{"compound": "CaBi₂", "space_group": "#63", "method": "PBE+D3", "a-axis length [angstrom]": 4.703, "cell parameter along the b axis [angstrom]": 16.764, "c lattice constant [angstrom]": 4.529, "experiment": "a = 4.721, c = 4.619 Å (ZrSi2-type orthorhombic, 273 K, Cmcm setting, powder X-ray diffraction, on the paper's own axes)"}
{"compound": "In₄Te₃", "space_group": "#58", "method": "r2SCAN+rVV10", "atomization energy per atom [eV per atom]": 2.96}